Q: What does r2SCAN+U give for FeZrCl6 [P-31c]?
A: The calculated least direct gap is 2.80 eV.

Q: What does r2SCAN+rVV10 give for orthorhombic LiO4Tl2V [Cmc2_1]?
A: The volume is 16.0 Å³ per atom.

Task: estimate the hybrid DFT (HSE06) result for double perovskite AgCs2F6In [Fm-3m].
Answer: net magnetic moment 0.00 μB per atom

Task: estimate the DFT (r2SCAN) result for NaTc2As2 [I4/mmm].
Answer: volume 20.1 Å³ per atom

Task: estimate the DFT (r2SCAN) result for hexagonal AsLaRh [P6_3/mmc].
Answer: volume 22.0 Å³ per atom
As measured, AsLaRh (I41md) has a volume of 21.84 Å³/atom (diffraction).

Q: What does hybrid DFT (HSE06) give for monoclinic B4H2Li4O9 [C2]?
A: The calculated band gap is 8.74 eV.

Q: What does DFT (PBE) give for NaBH4 [P42/nmc]?
A: The density is 1.12 g/cm³ and the cohesive energy is 3.06 eV/atom.
Experiment gives NaBH4 (Fm-3m) a density of 1074 kg/m³ (298 K).

Task: estimate the hybrid DFT (HSE06) result for orthorhombic MnRb2Se2 [Ibam].
Answer: net magnetic moment 0.00 μB per atom